[PBEsol] NaLiH2 (P4/mmm): density = 1.195 g/cm³, mean distance to the nearest neighbour = 2.225 Å, mean distance from Li to its 6 nearest neighbours = 2.230 Å, mean distance from Na to its 6 nearest neighbours = 2.230 Å
[PBEsol] Zr2GeSiO8 (Pm): density = 5.337 g/cm³, mean distance to the nearest neighbour = 1.902 Å, lattice constant a = 4.540 Å, lattice constant b = 3.046 Å, lattice constant c = 9.252 Å, β of the conventional cell = 90.50 °
[PBE] FeMo2Ni2 (C2/m) (remark: not the ground state): density = 9.459 g/cm³, mean distance to the nearest neighbour = 2.484 Å, lattice constant a = 12.30 Å, lattice constant b = 4.111 Å, lattice constant c = 2.560 Å, β of the conventional cell = 97.95 °
[PBEsol] MnNiTiO4 (Imma) (remark: not the ground state): density = 5.046 g/cm³, mean distance to the nearest neighbour = 1.911 Å, lattice constant a = 5.974 Å, lattice constant b = 5.977 Å, lattice constant c = 8.313 Å, mean distance from Ni to its 6 nearest neighbours = 2.071 Å
[PBE] Zr₃TiGaAl₃ (Pm, monoclinic): density = 5.307 g/cm³, mean distance to the nearest neighbour = 2.896 Å, lattice constant a = 5.992 Å, lattice constant b = 3.004 Å, lattice constant c = 8.208 Å, β of the conventional cell = 90.01 °
[PBE] Zr4CN3 (Cmmm): density = 7.025 g/cm³, mean distance to the nearest neighbour = 2.305 Å, lattice constant a = 6.543 Å, lattice constant b = 9.253 Å, lattice constant c = 3.271 Å, mean distance from Zr to its 6 nearest neighbours = 2.313 Å
[PBEsol] YCoNi₄ (Cmmm, orthorhombic): density = 8.103 g/cm³, mean distance to the nearest neighbour = 2.446 Å, lattice constant a = 4.869 Å, lattice constant b = 8.249 Å, lattice constant c = 3.904 Å, mean distance from Ni to its 6 nearest neighbours = 2.401 Å
[PBE] SiGe7 (P-43m): density = 4.775 g/cm³, mean distance to the nearest neighbour = 2.458 Å, lattice constant a = 5.714 Å, mean distance from Ge to its 4 nearest neighbours = 2.479 Å, mean distance from Si to its 4 nearest neighbours = 2.442 Å
[PBEsol] Y3ScIn4Al4N12 (P3m1): density = 6.303 g/cm³, mean distance to the nearest neighbour = 2.202 Å, lattice constant a = 6.414 Å, lattice constant c = 7.741 Å, mean distance from Sc to its 6 nearest neighbours = 2.256 Å, mean distance from Y to its 6 nearest neighbours = 2.325 Å
[LDA] BaSrZrSnO₆ (F4̄3m, cubic): density = 6.411 g/cm³, mean distance to the nearest neighbour = 2.213 Å, lattice constant a = 8.193 Å, mean distance from Ba to its 12 nearest neighbours = 2.897 Å, mean distance from Sr to its 12 nearest neighbours = 2.897 Å
[PBE+D3(BJ)] Al2InGa9Se3S9 (P31m): density = 3.998 g/cm³, mean distance to the nearest neighbour = 2.381 Å, lattice constant a = 6.341 Å, lattice constant c = 15.77 Å, mean distance from In to its 4 nearest neighbours = 2.563 Å, mean distance from Al to its 4 nearest neighbours = 2.355 Å
[PBEsol] Cr8CN3 (C222): density = 6.938 g/cm³, mean distance to the nearest neighbour = 1.891 Å, lattice constant a = 5.491 Å, lattice constant b = 7.459 Å, lattice constant c = 5.494 Å, mean distance from Cr to its 3 nearest neighbours = 1.925 Å
[PBEsol] KLiIBr (Cm, monoclinic): density = 3.478 g/cm³, mean distance to the nearest neighbour = 2.997 Å, mean distance from K to its 6 nearest neighbours = 3.317 Å
[PBE] PdSn4 (Ccce): density = 7.782 g/cm³, mean distance to the nearest neighbour = 2.829 Å, lattice constant a = 6.545 Å, lattice constant b = 11.72 Å, lattice constant c = 6.467 Å, mean distance from Pd to its 8 nearest neighbours = 2.832 Å; vs measured: a = 6.441 Å (298 K, Bond X-ray diffractometry, on the paper's own axes)
[PBE] Pt₃PdSi₄ (Pmc2₁, orthorhombic): density = 10.91 g/cm³, mean distance to the nearest neighbour = 2.442 Å, lattice constant a = 3.593 Å, lattice constant b = 12.06 Å, lattice constant c = 5.646 Å, mean distance from Pd to its 10 nearest neighbours = 2.693 Å
[PBEsol] Te₃Se₅ (Pm3̄m, cubic): density = 6.416 g/cm³, mean distance to the nearest neighbour = 2.930 Å, lattice constant a = 5.860 Å, mean distance from Te to its 6 nearest neighbours = 2.930 Å, mean distance from Se to its 6 nearest neighbours = 2.930 Å
[r²SCAN] Hf₂ZrC₂N (C2/m, monoclinic): density = 10.91 g/cm³, mean distance to the nearest neighbour = 2.297 Å, lattice constant a = 10.84 Å, lattice constant b = 3.269 Å, lattice constant c = 9.228 Å, β of the conventional cell = 115.2 °
[LDA] Mn6ZnGaN2 (Fm-3m): density = 8.148 g/cm³, mean distance to the nearest neighbour = 1.997 Å, lattice constant a = 7.378 Å, mean distance from Ga to its 12 nearest neighbours = 2.609 Å, mean distance from Zn to its 12 nearest neighbours = 2.609 Å
[r²SCAN] TiCrTa₂O₈ (Imm2, orthorhombic): density = 7.368 g/cm³, mean distance to the nearest neighbour = 1.970 Å, lattice constant a = 6.619 Å, lattice constant b = 6.644 Å, lattice constant c = 6.045 Å, mean distance from Cr to its 6 nearest neighbours = 2.000 Å
[PBEsol] KBa3 (Fm-3m): density = 3.050 g/cm³, mean distance to the nearest neighbour = 4.304 Å, lattice constant a = 9.940 Å, mean distance from K to its 8 nearest neighbours = 4.304 Å, mean distance from Ba to its 8 nearest neighbours = 4.304 Å
[PBE] KRb₂AgCr₂O₈ (P3̄m1, trigonal): density = 3.697 g/cm³, mean distance to the nearest neighbour = 1.973 Å, lattice constant a = 6.028 Å, lattice constant c = 7.850 Å, mean distance from K to its nearest neighbour = 3.030 Å, mean distance from Rb to its nearest neighbour = 2.766 Å
[PBEsol] Pb2GeSiO8 (I-4): density = 8.088 g/cm³, mean distance to the nearest neighbour = 1.804 Å, lattice constant a = 4.865 Å, lattice constant c = 11.16 Å, mean distance from Pb to its 8 nearest neighbours = 2.295 Å
[PBE] ordered Ge₀.₅Si₃.₅C (Cm, monoclinic): density = 3.019 g/cm³, mean distance to the nearest neighbour = 2.027 Å, lattice constant a = 18.61 Å, lattice constant b = 3.530 Å, lattice constant c = 5.095 Å, β of the conventional cell = 105.5 °
[PBEsol] WNb2MoO10 (P-4m2): density = 5.316 g/cm³, mean distance to the nearest neighbour = 1.810 Å, lattice constant a = 7.026 Å, lattice constant c = 3.958 Å, mean distance from Nb to its nearest neighbour = 1.834 Å
[PBE] TiCoSi (P6̄2m, hexagonal): density = 5.758 g/cm³, mean distance to the nearest neighbour = 2.415 Å, lattice constant a = 6.024 Å, lattice constant c = 3.713 Å, mean distance from Si to its 9 nearest neighbours = 2.478 Å
[PBEsol] ordered Al₁.₅Ga₀.₅O₃ (R3, rhombohedral): density = 4.635 g/cm³, mean distance to the nearest neighbour = 1.873 Å, lattice constant a = 4.831 Å, lattice constant c = 13.12 Å, mean distance from Al to its 6 nearest neighbours = 1.921 Å, mean distance from Ga to its 6 nearest neighbours = 2.000 Å
[PBE] Ga₄P₃N (P4̄3m, cubic): density = 4.377 g/cm³, mean distance to the nearest neighbour = 2.185 Å, lattice constant a = 5.270 Å, mean distance from N to its 4 nearest neighbours = 2.083 Å, mean distance from P to its 4 nearest neighbours = 2.356 Å
[PBEsol] CdMg3O4 (Pm): density = 4.011 g/cm³, mean distance to the nearest neighbour = 1.993 Å, lattice constant a = 5.293 Å, lattice constant b = 3.333 Å, lattice constant c = 5.852 Å, β of the conventional cell = 90.36 °
[PBEsol] Ge3N4 (I-43d): density = 5.755 g/cm³, mean distance to the nearest neighbour = 1.849 Å, lattice constant a = 6.812 Å, mean distance from Ge to its 4 nearest neighbours = 1.849 Å; vs measured: Ge3N4 (rhombohedral, R-3): density = 5.25 g/cm³ (pycnometry)
[PBE] CaZnCr₄S₈ (F4̄3m, cubic): density = 3.456 g/cm³, mean distance to the nearest neighbour = 2.415 Å, lattice constant a = 10.31 Å, mean distance from Zn to its 4 nearest neighbours = 2.428 Å, mean distance from Ca to its 4 nearest neighbours = 2.580 Å
[PBEsol] Hf₃ZnCo₂Ga₃ (P6̄, hexagonal): density = 11.24 g/cm³, mean distance to the nearest neighbour = 2.527 Å, lattice constant a = 6.857 Å, lattice constant c = 3.367 Å, mean distance from Co to its 9 nearest neighbours = 2.567 Å, mean distance from Zn to its 9 nearest neighbours = 2.719 Å
[PBE] NiPt₃Ge₂Si₂ (Pm, monoclinic): density = 11.41 g/cm³, mean distance to the nearest neighbour = 2.411 Å, lattice constant a = 5.631 Å, lattice constant b = 3.609 Å, lattice constant c = 6.053 Å, β of the conventional cell = 90.12 °